Computed values

Within DFT-r2SCAN, the V_{Ru}^{×} defect in Zr4RuPd (P4/mmm) (supercell of 24 atoms) is found to have an average DOS within approximately ±0.4 eV of the Fermi level of 0.758 states/eV per atom.
Bi2Te2Se (C2/m) was studied in vdW-DF3-opt2, where its volume per atom equals 32.6 Å³/atom.
In the lab, ErNiSb (F-43m) shows a volume of 20.55 Å³/atom (diffraction). Within DFT-PBEsol, MgAgAs-type ErNiSb is found to have a volume per atom of 20.4 Å³/atom.
Within HSE06+D3(BJ), Mo2Re2S5Te3 (Pm) is found to have an E_f of -0.52 eV/atom.
The Fr_{i}^{×} defect in Fr2NaInBr6 (Fm-3m) (supercell of 30 atoms) was studied in DFT-PBEsol, where its calculated largest eigenvalue gap in the neighborhood of the Fermi level equals 1.645 eV and its calculated ε(lowest unoccupied) − ε(highest occupied) equals 0.000 eV.
A free-standing 2D crystal of Sb2AsS2 (C2/m) (3-layer slab) was studied in r2SCAN+D3(BJ), where its E_vac − E_CBM equals 3.75 eV.
NiCoRuSi2 (Pmma) was studied in DFT-PBEsol, where its E_f equals -0.48 eV/atom.
Within DFT (LDA), SrV3O8 (C2/m) is found to have an average DOS within approximately ±0.4 eV of the Fermi level of 0.328 states/eV per atom, a spin polarization near E_F of 77.47 % and a highest spin magnetic moment among all atomic sites of 0.773 μB.
Within DFT-PBEsol, a (100)-oriented film of ZrCoBC (~10 Å thick, indexed on the ordered crystal's axes) is found to have a vacuum work function of 4.43 eV.
Within DFT-HSE06, Ti2TaW3N6 (Pmm2) is found to have an average DOS within approximately ±0.4 eV of the Fermi level of 0.156 states/eV per atom.
Within HSEsol, a free-standing 2D crystal of WMoS3Se (C2/m) (number of layers: 1) is found to have a calculated smallest valence-to-conduction band gap at the same k-point of 2.104 eV and a directionally averaged hole effective mass (harmonic mean) of 0.439 m_0.
The C_{O} defect (3-fold site) in orthorhombic calcium zirconium oxide (Pnma) (1 out of 24) was studied in DFT-HSE06, where its cell parameter a equals 5.799 Å, its length of lattice vector b equals 7.996 Å, its lattice constant c equals 5.611 Å, its average distance from the impurity site to the 3 nearest atoms equals 2.333 Å and its relative change in volume per atom equals 1.249 %.
Within DFT-r2SCAN, the F_{O} defect in BaSr3Sb2O (I4mm) (1 out of 5) is found to have a substitutional energy of 0.31 eV.
Within SCAN+rVV10, the S_{i}^{×} defect in H8CdC4N6S4 (P-1) (46-atom supercell, referenced to the pure elements) (remark: doubtful: it includes the strain energy of another functional's geometry) is found to have a formation enthalpy of 1.28 eV.
Within DFT-PBEsol, the Sb_{Si} defect in Zr3GeSi (C2/m) (1 out of 6) is found to have an average DOS within approximately ±0.4 eV of the Fermi level of 0.683 states/eV per atom.
Within DFT-HSE06, BeHgZnTe3 (Imm2) is found to have a calculated smallest valence-to-conduction band gap at the same k-point of 1.638 eV.
The (100) surface of Ti2Ga5 (P4/mbm) (4.5 Å film) was studied in DFT-HSE06, where its vacuum work function equals 3.85 eV.
The Al_{Co}^{×} defect (13-fold site) in Co2Cu2Al3 (Cm) (supercell of 35 atoms) was studied in DFT-PBEsol, where its average DOS within approximately ±0.4 eV of the Fermi level equals 0.530 states/eV per atom, its spin polarization near E_F equals -19.02 %, its M_tot per cell equals 3.818 μB and its highest spin magnetic moment among all atomic sites equals 0.778 μB.
A (100)-oriented film of AuAg4In (thickness: approx. 13 Å, indexing: ordered cell, substitution: Pd for outermost Ag) was studied in DFT-PBEsol, where its mean nearest-neighbour distance equals 2.732 Å, its geometric thickness (center to center of the outermost atoms) equals 11.00 Å and its distance from a substituted site to the nearest host atom in the film equals 2.651 Å.
The V_{Sc}^{×} defect (next to 5 Ag, 3 Ir and 6 Sc) in Sc4IrAg3 (R-3m) (supercell of 32 atoms) was studied in DFT-r2SCAN, where its average DOS within approximately ±0.4 eV of the Fermi level equals 0.676 states/eV per atom.
Within MS-B86bl, a free-standing 2D crystal of Zr2SeTe3 (P-3m1) (number of layers: 1) (remark: doubtful: it includes the strain energy of another functional's geometry) is found to have an E_f of -1.04 eV/atom.
Within TM, Hf3Zr2S2Se8 (Cm) (remark: doubtful: it includes the strain energy of another functional's geometry) is found to have an E_f of -1.44 eV/atom.
Within DFT-PBEsol, the (100) dimagnesium silicide surface (P4/nmm) (t_film = 6.2 Å) is found to have a vacuum work function of 4.01 eV.
the (100) Ga2BN2P surface (Imm2) (t_film = 6.4 Å) was studied in DFT-HSE06, where its calculated electronic band gap equals 2.72 eV.